{"compound": "CsCl-type MgRh", "experimental value": "volume 14.88 Å³/atom (diffraction)", "method": "PBE", "volume [Å³/atom]": 15.2}
{"compound": "trigonal ordered In0.5Ga0.5As0.5Sb0.5", "space_group": "P3m1", "method": "PBE", "bulk modulus [GPa]": 45}
{"compound": "trigonal ordered Hf0.5Ti0.5S2", "space_group": "P-3m1", "system": "(0001) in-plane biaxial strain of +2%, no out-of-plane cell relaxation", "method": "PET-OMat-S+D3(BJ) (machine-learned potential)", "lowest optical phonon at the zone centre (negative if imaginary) [cm⁻¹]": -55.42}
{"compound": "orthorhombic Ag3CuIn8", "space_group": "C222", "method": "PET-OMat-S (machine-learned potential)", "remark": "doubtful: it relaxed to a cell whose proportions differ from the given one's by over 8%", "lowest optical phonon at the zone centre (negative if imaginary) [cm⁻¹]": 29.21}
{"compound": "monoclinic LaAlTa2S8", "space_group": "C2", "method": "HSE06@PBE", "calculated band gap [eV]": 1.61}
{"compound": "RuZr2NbN4", "space_group": "Cmmm", "method": "PBE", "remark": "doubtful: it includes the strain energy of another functional's geometry", "formation energy [eV/atom]": -0.88}
{"compound": "2H-WTe2", "space_group": "P63/mmc", "system": "+1.5% uniaxial strain along [1-100]", "method": "rev-vdW-DF2", "volume [Å³/atom]": 26.8}
{"compound": "Cu2GePAs", "space_group": "P4mm", "method": "PBE", "density [g/cm³]": 5.616, "mean distance to the nearest neighbour [Å]": 2.503, "lattice constant a [Å]": 3.643, "lattice constant c [Å]": 6.811, "mean distance from the Ge site to its 5 nearest neighbours [Å]": 2.690}
{"compound": "wurtzite MgO", "space_group": "P63mc", "experimental value": "MgO (Fm-3m): electronic permittivity 3 (from n squared); MgO (fcc, Fm-3m): refractive index 1.736 (at 589 nm)", "method": "PBE", "lowest optical phonon at the zone centre (negative if imaginary) [cm⁻¹]": 186.8, "mean electronic relative permittivity": 2.982, "long-wavelength refractive index (mean over directions)": 1.727, "birefringence (extraordinary less ordinary index)": 0.029}
{"compound": "wurtzite ZnS", "space_group": "P63mc", "experimental value": "hole mass 1.4 m_e (along c, top)", "method": "LDA", "hole mass (harmonic mean over directions) [m_e]": 0.419}
{"compound": "trigonal CaLa2Hf", "space_group": "P-3m1", "method": "PBE", "density [g/cm³]": 6.159, "mean distance to the nearest neighbour [Å]": 3.418, "lattice constant a [Å]": 3.557, "lattice constant c [Å]": 12.21, "mean distance from the Hf site to its 12 nearest neighbours [Å]": 3.464}
{"compound": "rhombohedral ordered Sn0.25Si0.75O2", "space_group": "R3m", "method": "MACE-MPA-0 (machine-learned potential)", "remark": "without LO-TO splitting", "highest zone-center phonon frequency [cm-1]": 1196}